Zr5Mo (C2/m, no. 12), biaxially strained by -1.2% in the (001) plane; WC; calculated electronic band gap: 0.00 eV
CuCN (P6mm, no. 183); GW (G₀W₀@r2SCAN); calculated electronic band gap: 1.75 eV
CdMg2S2Se (R3m, no. 160), P = 2 GPa; DFT-HSE06; calculated electronic band gap: 2.64 eV
wurtzite ZnO (P63mc), +1.6% biaxial strain in the (10-10) plane, other dimensions held; DFT-PBEsol; calculated electronic band gap: 0.65 eV; vs lab value: unstrained ZnO (wurtzite, P63mc): band gap = 3.4 eV (300 K)
BaAuZn2 (R3m, no. 160); HISS; calculated electronic band gap: 0.00 eV
Li2CdSnTe3Se (Cm); HISS; calculated electronic band gap: 1.91 eV
Ca2SSe (R-3m); MS-PBEl; calculated electronic band gap: 2.72 eV
La6Te4SO (C2/m, no. 12), P = 2 GPa; DFT-PBEsol; calculated electronic band gap: 0.00 eV
NbPtS3Se (P3m1, no. 156); DFT (LDA); calculated electronic band gap: 0.00 eV
GeO (P21/m, no. 11); HISS; calculated electronic band gap: 3.26 eV
CsAgPbF6 (P312, no. 149), in the unit cell of CsNaPbF6; DFT-r2SCAN; calculated electronic band gap: 1.49 eV
Cs2MgC2O6 (R-3m); PBEsol0 (remark: doubtful: it relaxed to a cell whose proportions differ from the given one's by over 8%); calculated electronic band gap: 6.34 eV
ordered InTa0.5Nb0.5O4 (P2, no. 3), biaxially strained by +0.75% in the (010) plane; DFT-PBEsol; calculated electronic band gap: 3.33 eV
HfWNbC3 (I4mm, no. 107); DFT-HSE06; calculated electronic band gap: 0.00 eV
Sr2CuZn (R3m, no. 160), ε = +3.6% along [11-20], all other strain components zero; HSEsol; calculated electronic band gap: 0.00 eV
NiW3B4 (Cm), +1.8% shear strain between [100] and [010]; AM05; calculated electronic band gap: 0.00 eV
LuRhAu2 (P4/mmm, no. 123); HISS; calculated electronic band gap: 0.00 eV
SnC2N2Se2 (P-1, no. 2), in the unit cell of SnC2N2S2; DFT-HSE06; calculated electronic band gap: 2.77 eV
CsPN2 (Fd-3m, no. 227); DD-PBE0; calculated electronic band gap: 4.50 eV
PbHfO3 (R3m, no. 160); DFT-r2SCAN; calculated electronic band gap: 3.49 eV; vs lab value: PbHfO3 (perovskite, Pbam): band gap = 3.4 eV (optical measurement)
chalcopyrite CuAlSe2 (I-42d), -2% biaxial strain in the (100) plane; ωB97X; calculated electronic band gap: 6.86 eV; vs lab value: unstrained CuAlSe2 (chalcopyrite, I-42d): band gap = 2.7 eV (298 K)
ordered Cd0.6Hg0.4Se0.4Te0.6 (R3m, no. 160); DFT-HSE06; calculated electronic band gap: 0.45 eV
K2AgSbO4 (I-4, no. 82), biaxially strained by -1% in the (001) plane; r2SCAN+SOC; calculated electronic band gap: 1.19 eV
PdPtNiSi3 (R3m, no. 160); DFT-r2SCAN; calculated electronic band gap: 0.00 eV
NiO (P42/mmc); HISS; calculated electronic band gap: 3.68 eV; vs lab value: NiO (Fm-3m): optical gap = 3.8 eV (at an unstated temperature, by optical reflectance)
ordered Cd0.25Zn0.75S0.75Se0.25 (R3m, no. 160); DD-RSH-CAM; calculated electronic band gap: 3.14 eV
MgPb2SnS4 (P2/m, no. 10), [100] axis strained uniaxially by +1.2%; HISS; calculated electronic band gap: 0.18 eV
LiAlF4 (Cmmm, no. 65); DFT-HSE06; calculated electronic band gap: 10.15 eV
Cu2ZnSnS4 (I-4), +3% uniaxial strain along [001]; evGW0@r2SCAN; calculated electronic band gap: 1.00 eV
HfZrPtS6 (P3m1, no. 156), biaxially strained by +2.25% in the (0001) plane; HSE06+D3(BJ); calculated electronic band gap: 1.05 eV
CsRb2ReO4 (I-4, no. 82); WC; calculated electronic band gap: 1.94 eV
ordered Zn0.5Hg0.5O (C2/c, no. 15); DD-PBE0; calculated electronic band gap: 2.27 eV